Compound & Space group & Case & Functional & Remark & Result & measured \\
\hline
Hf$_6$C$_5$N & P-3m1 & - & vdW-DF-cx & - & average DOS within approximately ±0.4 eV of the Fermi level 0.150 states/eV per atom & - \\
pyrochlore La$_2$Ti$_2$O$_7$ & Fd-3m & uniaxial [110] strain of +0.5% & r²SCAN & - & cell volume per atom 13 A^3/atom & unstrained La2Ti2O7 (P21): volume 12.65 Å³/atom (diffraction) \\
MoAg & P4/mmm & +2.4% biaxial strain in the (001) plane & r2SCAN+rVV10 & - & calculated bandgap 0.0 eV & - \\
Ge$_5$HfN$_8$ & I-4 & - & GGA-PBE & doubtful & direction-averaged hole mass m$_h$ (harmonic mean) 1.068 m_e & - \\